First-principles data

alpha-quartz O2Si (space group P3221) / r2SCAN meta-GGA / volume: 12.7 Å³/atom; vs experimental value: volume = 13.03 Å³/atom (diffraction)
monoclinic Cu3Se2 (space group Cm), neutral V_Se center, Cu-rich environment, 30 atoms per supercell / PET-MAD-S 1.6 (machine-learned potential) / formation energy: 1.72 eV
hexagonal GaMn3(0001) surface (space group P63/mmc), slab thickness = 6.1 Å / PET-OMat-S (machine-learned potential) / surface energy: 1.69 J/m2
S2W, vanadium at the tungsten position in a sheet, 14.3% V-doped, at an in-plane biaxial strain of +0.5% / DFT (PBEsol) / work function: 5.74 eV
rhombohedral C2SiW(11-20) surface (space group R3m), slab thickness = 6.2 Å / DFT (PBEsol) / electron affinity: 4.70 eV
rhombohedral Cd2Se3TeZn2 (space group R3m) / Stillinger-Weber (force field) / shear modulus (Hill average): 28.44 GPa / Young's modulus (Hill average): 73.56 GPa / elastic constant C11: 105.0 GPa / elastic constant C12: 42.08 GPa / elastic constant C13: 35.64 GPa / elastic constant C33: 97.56 GPa
chalcopyrite AgAlSe2(110) surface, slab thickness = 4.3 Å / DFT (PBEsol) (remark: doubtful: it includes the strain energy of another functional's geometry) / surface energy: 0.35 J/m2
hexagonal BaBiLi(11-20) surface (space group P-6m2), slab thickness = 4.9 Å / r2SCAN meta-GGA (remark: doubtful: it includes the strain energy of another functional's geometry) / surface energy: 0.56 J/m2
monoclinic Mo3W2(100) surface (space group C2/m), slab thickness = 19.2 Å / DFT (PBEsol) / mean distance to the nearest neighbour: 2.644 Å / distance between the film's outermost nuclei: 17.59 Å / shortest distance between two atoms: 2.503 Å
MgZn4S5 (space group I-4), (100) surface, 4.3 Å film / PBE0@PBE / ionization energy: 7.55 eV
triclinic HfN4Zr3 (space group P-1), neutral V_N center (next to 2 Hf and 4 Zr), supercell size: 32 atoms / TPSS / density of states within about 0.4 eV of the Fermi level: 0.321 states/eV per atom
trigonal In2PSb (space group P3m1), S_Sb center, x_S = 11.1% / DFT (PBE) (remark: doubtful) / density of states within about 0.4 eV of the Fermi level: 0.106 states/eV per atom
trigonal GeSi7 (space group P3m1), neutral Si_i center, Si-rich environment, 32 atoms per supercell / rVV10 (remark: doubtful: it includes the strain energy of another functional's geometry) / formation energy: 3.59 eV
monoclinic AuGaGeSe2Te2 (space group C2) / DFT (PBE) / formation energy: -0.24 eV/atom
FeB-type SiTi / DFT (PBEsol) / volume: 14.5 Å³/atom
CuSn, (10-10) surface slab, thickness t ≈ 7 Å / MS2 (remark: doubtful) / density of states within about 0.2 eV of the Fermi level: 0.468 states/eV per atom
Ga8S4Se3Te, 2D slab / r2SCAN meta-GGA (remark: doubtful) / ionization energy: 5.90 eV
tetragonal AlBi2Ga (space group P-4m2), Sn_Ga center, site fraction 1/8 / DFT (PBEsol) / lattice constant a: 4.515 Å / lattice constant c: 6.374 Å / mean distance from the doped site to its 4 nearest neighbours: 2.923 Å / change in volume per atom: 1.557 %
trigonal HgMgS4Zn2 (space group P3m1) / DFT (PBEsol) / elastic constant C13: 46.44 GPa / elastic constant C33: 124.9 GPa / elastic constant C44: 17.31 GPa / Poisson's ratio (Hill average): 0.352 / longitudinal speed of sound in a polycrystal: 4.530 km/s / transverse speed of sound in a polycrystal: 2.166 km/s
β-TaNO (space group P21/c) / DFT (PBE) / computed widest gap near the Fermi level: 1.957 eV / computed gap between filled and empty levels: 1.957 eV; vs experimental value: band gap = 2.5 eV
hexagonal NbS2 (space group P63/mmc) / r2SCAN meta-GGA (remark: doubtful) / density of states within about 0.4 eV of the Fermi level: 0.657 states/eV per atom
monoclinic GeO6Si2 (space group C2), Al_Ge center, x_Al = 16.7% / DFT (PBE) / computed widest gap near the Fermi level: 4.443 eV / computed gap between filled and empty levels: 0.015 eV
In2GaAl3N6 (space group Cm), neutral Al vacancy (site 1 of 3), 36-atom cell / DFT (PBEsol) / mean outward shift of the defect site's first shell of neighbours: 0.255 Å / largest shift of a host atom: 0.272 Å
zinc-blende AlAs(110) surface (space group F-43m), slab thickness = 12.2 Å / DFT (PBEsol) / ionization energy: 5.38 eV; vs experimental value: AlAs (F-43m): ionisation energy = 6 eV